First-principles data

C4H8N2O2Se in P-1, #2, +1.5% [010] uniaxial strain / r2SCAN+rVV10 / volume: 10 Å³/atom
Fe3Ge in Pm-3m, #221, (001) plane strained biaxially by +2% / r2SCAN / volume: 12 Å³/atom; vs measured: unstrained Fe3Ge (P63/mmc): volume = 12.21 Å³/atom (diffraction)
CuBaSbTe3 in P2_1/m, #11 / MACE-MPA-0 (machine-learned potential) / volume: 34 Å³/atom
beta1-Ni3Si / r2SCAN / volume: 10 Å³/atom
CoFe4Hf in F-43m, #216 / LDA / volume: 12 Å³/atom
Al2NP in R3m, #160, at p = 6 GPa / WC / volume: 14 Å³/atom
NiZr3O in Cmcm, #63, -0.5% [100] uniaxial strain / r2SCAN / volume: 16 Å³/atom
Zn5NiTi2 in I4/mmm, #139 / r2SCAN / volume: 14 Å³/atom
C12H12O4 in C2/m, #12 / rVV10 / volume: 9 Å³/atom; vs measured: volume = 9.20 Å³/atom (293 K, diffraction)
AlIn3P2Sb2 in Cmm2, #35 / PET-MAD-S 1.6+D3(BJ) (machine-learned potential) / volume: 28 Å³/atom
Ag4Cl2IBr in C2 / r2SCAN / volume: 30 Å³/atom
CoNiPt2 in P-6m2 / SevenNet-l3i5 (machine-learned potential) / volume: 14 Å³/atom
h-RuZrAs / PET-OMat-S (machine-learned potential) / volume: 17 Å³/atom
Ca2Zn4AlSn3 in C222 / HSE06 / volume: 23 Å³/atom
laitakarite (Bi4Se3) in R-3m, #166, -1.2% [11-20] uniaxial strain / r2SCAN+D3(BJ)-ATM / volume: 31 Å³/atom; vs measured: unstrained Bi4Se3 (R-3m): volume = 30.08 Å³/atom (diffraction)
GdLa6Se8 in Fm-3m, #225 / PET-OMat-S (machine-learned potential) / volume: 30 Å³/atom
Ge6Si5C3 in Cm, #8, -1% [001] uniaxial strain / r2SCAN / volume: 17 Å³/atom
BiTi7 in I4/mmm, #139, (110) plane strained biaxially by +1.5% / r2SCAN / volume: 19 Å³/atom
RhTi2 in I4/mmm, #139, at p = 10 GPa / HSE06 / volume: 14 Å³/atom
CuN3 in I41/amd, at 4 GPa / r2SCAN+rVV10 / volume: 10 Å³/atom
TiNb3P4 in Pmm2 / PBEsol / volume: 15 Å³/atom
Ag4Au3Sr2 in Fmmm, #69, -1.5% [001] uniaxial strain / r2SCAN / volume: 22 Å³/atom
Ag3PSe4 in Pmn2_1, #31, (001) plane strained biaxially by -3% / PET-OMat-S+D3(BJ) (machine-learned potential) / volume: 23 Å³/atom
SnGeO4 in Cmmm, #65, (100) plane strained biaxially by +1.2% / r2SCAN / volume: 11 Å³/atom
Mg2SnSiN4 in Aem2 / PET-OMat-S (machine-learned potential) / volume: 13 Å³/atom
chalcopyrite CuBSe2 in I-42d, #122 / AM05 / volume: 17 Å³/atom
Co2Pt2Ni3Al7 in P4/mmm / SevenNet-0 (machine-learned potential) / volume: 13 Å³/atom
CuRb2Cs3SbAs in R3m, #160 / PET-OMat-S (machine-learned potential) / volume: 41 Å³/atom
Cd2SrAs2 in P-3m1, #164, +0.8% [0001] uniaxial strain / r2SCAN / volume: 26 Å³/atom
V3Rh3Co2 in Immm / PBEsol / volume: 12 Å³/atom
PbCdSnTe3 in P3m1 / HSE06 / volume: 32 Å³/atom
Zn3Mg3P4 in P-43m, #215 / MACE-MPA-0 (machine-learned potential) / volume: 20 Å³/atom